Calculated properties

compound & symmetry & case & theory & remark & result & experiment \\
\hline
rocksalt PbSe & - & - & r²SCAN & - & volume 29.5 Å³ per atom & volume = 28.45 Å³/atom (120 K, diffraction) \\
Ni$_{2}$KSe$_{2}$ & I4/mmm & (001) in-plane biaxial strain of +2%, no out-of-plane cell relaxation & GGA-PBEsol & - & density of states within about 0.2 eV of the Fermi level 1.121 states/eV per atom; energy relative to the unstrained cell 5.572 meV/atom; mean in-plane stress, positive in tension 2.112 GPa & - \\
Fe$_{2}$PbO$_{4}$ & Cc & shear strain of +2.25% between the [010] and [001] directions & CHGNet 0.3.0 (machine-learned potential) & - & energy relative to the unstrained cell 0.330 meV/atom; shear stress 0.289 GPa & - \\
Co$_{4}$Fe & C2/m & +3% [100] uniaxial strain, lateral dimensions fixed & GGA-PBEsol & doubtful & energy relative to the unstrained cell 11.37 meV/atom & - \\
Al$_{4}$CuAg & I422 & - & MACE-MPA-0 (machine-learned potential) & without LO-TO splitting & top optical phonon 294 cm⁻¹ & - \\
HfGeO$_{4}$ & Cmmm & - & GW (G₀W₀@LDA) & - & calculated smallest direct gap 3.582 eV & - \\
Hg$_{3}$Cd$_{5}$S$_{7}$Se & R3m & under uniaxial strain of +1.5% in the [0001] direction & PET-OMat-S (machine-learned potential) & - & energy relative to the unstrained cell 1.209 meV/atom; uniaxial stress, positive in tension 0.969 GPa & - \\
Al$_{2}$Bi$_{2}$As$_{3}$Br$_{3}$ & - & atomically thin sheet & rVV10 & - & lattice constant a 3.979 Å; lattice constant b 7.001 Å; mean distance to the nearest neighbour 2.534 Å; height between the outermost atoms 8.109 Å & - \\
ZrNCl & - & sheet, +2.4% biaxial strain in its plane & HSE06@PBE & - & electron affinity 4.33 eV & - \\
MoWN$_{2}$Br$_{2}$ & P-6m2 & P = 20 GPa & r²SCAN & - & density of states within about 0.2 eV of the Fermi level 0.562 states/eV per atom & - \\
GaSb2P3 & I-4m2 & - & GGA-PBE & - & density of states within about 0.2 eV of the Fermi level 0.273 states/eV per atom & - \\
Nb$_{7}$TaC$_{8}$ & P2/m & +2% equibiaxial strain in (001) & DFT-LDA & - & density of states within about 0.4 eV of the Fermi level 0.369 states/eV per atom & - \\
HfGeSiN$_{4}$ & Cm & +1.2% equibiaxial strain in (001) & PET-OMAD-S+D3(BJ) (machine-learned potential) & - & energy relative to the unstrained cell 4.293 meV/atom; mean in-plane stress, positive in tension 5.414 GPa & - \\
Ru$_{4}$GeSi$_{3}$ & R3 & - & SevenNet-l3i5 (machine-learned potential) & - & shear modulus (Hill average) 52.60 GPa; Young's modulus (Hill average) 139.8 GPa; elastic constant C11 233.4 GPa; elastic constant C12 98.34 GPa; elastic constant C13 75.52 GPa; elastic constant C33 256.3 GPa & - \\
Al$_{2}$O$_{2}$Se & I4/mmm & - & HSE & - & calculated band gap 0.00 eV & - \\
δ-WN & - & (11-20) in-plane biaxial strain of -1.5%, no out-of-plane cell relaxation & SCAN & - & density of states within about 0.2 eV of the Fermi level 0.453 states/eV per atom; mean Fermi velocity 7.781 10⁵ m/s; energy relative to the unstrained cell 15.70 meV/atom; mean in-plane stress, positive in tension -16.76 GPa & - \\
Al$_{2}$MgH$_{8}$ & - & atomically thin sheet, biaxial strain ε$_{∥}$ = +1.5% & r²SCAN & - & energy relative to the unstrained cell 0.652 meV/atom; mean in-plane stress, positive in tension 0.461 N/m & - \\
Zr$_{2}$CSi & Pmmn & P = 3 GPa & GGA-PBE & - & volume 15.9 Å³ per atom & - \\
WMoO$_{6}$ & P4mm & +2.25% equibiaxial strain in (001) & r²SCAN & - & mean in-plane stress, positive in tension 9.749 GPa & - \\
NaSbO$_{3}$ & Cmcm & - & r²SCAN & - & volume 11.4 Å³ per atom & NaSbO3 (R-3): volume = 12.92 Å³/atom (diffraction) \\
Si3CO8 & C2 & - & GGA-PBEsol & - & calculated smallest direct gap 5.832 eV & - \\
Zn$_{4}$NaAs$_{3}$ & P4/mmm & - & PET-OMAD-S (machine-learned potential) & - & volume 19.9 Å³ per atom & Zn4NaAs3 (R-3m): volume = 20.61 Å³/atom (200 K, diffraction) \\
AlGa$_{2}$BAs$_{4}$ & Pm & - & MS2 & - & hole mass (harmonic mean over directions) 0.174 m_e & - \\
rhombohedral As1 Br1 Zn2 & R3m, rhombohedral & +2.25% uniaxial strain along [11-20] & DFT-LDA & - & calculated band gap 0.00 eV & - \\
α-AlLiO$_{2}$ & - & +2.4% equibiaxial strain in (0001) & rSCAN & - & volume 8.3 Å³ per atom & unstrained AlLiO2 (P41212): volume = 10.52 Å³/atom (diffraction) \\
ScN & Fm-3m & constrained to the TiN lattice & GGA-PBEsol & - & bulk modulus 428 GPa & ScN (Fm-3m): bulk modulus = 221 GPa (powder, synchrotron XRD in a diamond anvil cell to 53.9 GPa) \\
WTiO$_{4}$ & I-4m2 & - & GGA-PBEsol & - & density of states within about 0.2 eV of the Fermi level 0.307 states/eV per atom; shear modulus (Hill average) 112.7 GPa; Young's modulus (Hill average) 283.9 GPa; elastic constant C11 664.1 GPa; elastic constant C12 105.5 GPa; elastic constant C13 46.10 GPa & - \\
Ni$_{2}$Pt$_{3}$Ge$_{2}$Si$_{3}$ & Cmmm & P = 8 GPa & DFT-LDA & - & density of states within about 0.2 eV of the Fermi level 0.415 states/eV per atom & - \\
CrHf$_{4}$N$_{5}$ & I4/m & -2% equibiaxial strain in (001) & MACE-MPA-0 (machine-learned potential) & - & energy relative to the unstrained cell 13.93 meV/atom; mean in-plane stress, positive in tension -10.76 GPa & - \\
tetragonal calcium barium zirconium oxide CaBaZr$_2$O$_6$ & P4mm, No. 99 & - & SevenNet-l3i5 (machine-learned potential) & without LO-TO splitting & top optical phonon 747 cm⁻¹ & - \\
MnFeNi2 & P4/mmm & -3% biaxial strain in the (001) plane & r²SCAN & - & density of states within about 0.4 eV of the Fermi level 0.615 states/eV per atom; largest spin moment on one atom 3.297 μB & - \\
Nb$_{2}$LiNaO$_{6}$ & R3 & under uniaxial strain of -0.8% in the [0001] direction & MACE-MPA-0 (machine-learned potential) & - & volume 11.9 Å³ per atom & - \\